DFT results

GW (G0W0 from PBE) predicts that rhombohedral ScLiF$_4$ in No. 166 (+3% shear strain between [0001] and [1-100]) has a calculated minimum direct band gap of 10.29 eV.
HSE06@PBE predicts that monoclinic Ta$_3$SbO$_{10}$ in No. 6 (+1.5% uniaxial strain along [010]) has a calculated minimum direct band gap of 2.872 eV.
PBEsol predicts that orthorhombic TaCu$_3$As$_2$I$_2$ in No. 35 (at 3 GPa) has a calculated minimum direct band gap of 0.670 eV.
GLLB-SC gives monoclinic GaAlB$_4$N$_6$ in No. 6 (-2% biaxial strain in the (001) plane) a calculated minimum direct band gap of 4.570 eV.
r²SCAN gives Y2ZnP2Br2 in R3m (on the lattice of Y2CdP2Br2) a calculated minimum direct band gap of 0.616 eV.
HSE06@PBE gives monoclinic Al$_2$Ga$_4$P$_3$As$_3$ in No. 8 (+3% uniaxial strain along [010], other dimensions held) a calculated minimum direct band gap of 1.399 eV.
Experiment gives ZrO2 (tetragonal, P42/nmc) a smallest direct gap of 5.87 eV (film, nanostructure, 5 nm layers in Al2O3 nanolaminate, Al2O3 absorption subtracted, optical transmission and reflection). HSE06 predicts that tetragonal ZrO$_2$ (-1.2% biaxial strain in the (001) plane) has a calculated minimum direct band gap of 5.913 eV.
In the lab, unstrained CdCsCl3 (P63/mmc) shows an optical gap of 4.75 eV (optical absorption). PBE+D3 gives cubic CdCsCl$_3$ in No. 221 (+2% biaxial strain in the (001) plane) a calculated minimum direct band gap of 1.942 eV.
RPBE predicts that a 2D sheet of MoWTe$_4$ (+1% biaxial strain in its plane) has a calculated minimum direct band gap of 1.089 eV.
revTPSS gives tetragonal HfAl$_2$BaO$_6$ in No. 123 a calculated minimum direct band gap of 2.553 eV.
HSE06 predicts that In2GaAlO6 in P-6m2 (+2% biaxial strain in the (0001) plane, other dimensions held) has a calculated minimum direct band gap of 3.200 eV.
When GaInO3 (β-Ga2O3 type, C2/m) is measured, the band gap is 3.3 eV (approximate). HSE06@PBE predicts that rhombohedral GaInO$_3$ in No. 155 has a calculated minimum direct band gap of 3.031 eV.
Measurements on BP (F-43m) find a smallest direct gap of 4.25 eV (film, photo- and electroreflectance). PBEsol predicts that c-BP has a calculated minimum direct band gap of 3.373 eV.
HSE06@PBE predicts that hexagonal Ga$_2$SeS in No. 186 (+2% uniaxial strain along [1-100], other dimensions held) has a calculated minimum direct band gap of 1.771 eV.
PBE predicts that Sc2GaAl3N6 in C2/m has a calculated minimum direct band gap of 1.770 eV.
vdW-DF2 predicts that CaSrO4 in I422 has a calculated minimum direct band gap of 2.693 eV.
PBEsol predicts that tetragonal TiCa$_2$GeN$_4$ in No. 82 (-2% uniaxial strain along [100]) has a calculated minimum direct band gap of 2.916 eV.
PBE predicts that monoclinic Cd$_4$Be$_3$SeTe$_6$ in No. 8 has a calculated minimum direct band gap of 1.316 eV.
When SbI3 (R-3) is measured, the band gap is 2.2 eV. GLLB-SC gives rhombohedral SbI$_3$ in No. 148 a calculated minimum direct band gap of 3.202 eV.
When TiSrO3 (Pm-3m) is measured, the smallest direct gap is 3.85 eV (spectroscopic ellipsometry at room temperature). GW (G0W0 from LDA) predicts that tetragonal TiSrO$_3$ in No. 99 has a calculated minimum direct band gap of 3.869 eV.
Measurements on AlN (P63mc) find a band gap of 6.28 eV. PBEsol gives wurtzite AlN in No. 186 a calculated minimum direct band gap of 4.080 eV.
Measurements on unstrained TiO2 (anatase, I41/amd) find a smallest direct gap of 3.98 eV (experiment quoted from earlier work). GW (G0W0 from PBE) predicts that anatase TiO2 in I41/amd (+4.5% shear strain between [110] and [001]) has a calculated minimum direct band gap of 3.947 eV.
PBE0@PBE gives hexagonal Al$_2$SeS in No. 187 (at 1 GPa) a calculated minimum direct band gap of 3.723 eV.
HSE06 gives tetragonal HfTiPb$_2$O$_6$ in No. 99 a calculated minimum direct band gap of 3.222 eV.